Computed values

crystal & symmetry & case & method & remark & result & lab value \\
\hline
Pt1 Ru2 W1 & #63 & - & r²SCAN+SOC & - & mean density of states in a window of roughly ±0.4 eV centred on E$_F$ 0.497 states/eV per atom & - \\
Y3Cu4Si2 & C2/m & - & HSE06 & - & mean density of states in a window of roughly ±0.2 eV centred on E$_F$ 0.303 states/eV per atom & - \\
Cu1 Se1 Tl1 & #129 & - & HSE06 & - & computed energy gap 0.4 eV & Cu1 Se1 Tl1 (P4/nmm): band gap = 0.56 eV (polycrystal, doped, Arrhenius fit of Hall carrier density) \\
La2 N3 Ru1 & #71 & neutral point defect $\mathrm{V_{La}}$, 30-atom cell, μ$_i$ = μ$_i$(pure element) & PBEsol & - & defect formation energy 6.8 eV & - \\
Ir1 Nb3 & #223 & point defect $\mathrm{Lu_{Nb}}$, with 4.17% lutetium & PBEsol & - & mean density of states in a window of roughly ±0.4 eV centred on E$_F$ 0.737 states/eV per atom & - \\
Ti3Ni4 & R-3 & Rh substituting for Ti, 1 in 12 & r2SCAN & - & mean density of states in a window of roughly ±0.4 eV centred on E$_F$ 0.767 states/eV per atom & - \\
VMoF6 & R-3 & - & r²SCAN+rVV10 & - & maximum spin magnetic moment on a single atom 1.938 μB & - \\
O2 Si1 & #4 & point defect $\mathrm{Pd_{Si}}$ (site 2 of 2), 1 of 16 replaced & PBEsol & - & average of the 4 shortest interatomic distances from the doping site 1.903 Å; volumetric strain based on volume per atom -1.573 % & - \\
Ba2RhNi & R3m & (11-20) surface, 6.4 Å film & PBEsol & doubtful & magnetic moment per atom 0.0 μB per atom & - \\
BaCuSb & P63/mmc & (11-20) surface, 4.5 Å film & PET-OMat-S (machine-learned potential) & - & surface energy σ 0.5 J/m2 & - \\
P2 Pd1 Rh1 Sr1 & #119 & - & OFR2 & - & mean density of states in a window of roughly ±0.2 eV centred on E$_F$ 0.642 states/eV per atom & - \\
(100)-oriented Cu1 In3 La1 surface & #107 & d$_{slab}$ = 4.5 Å & PBEsol & - & electron work function 4.1 eV & - \\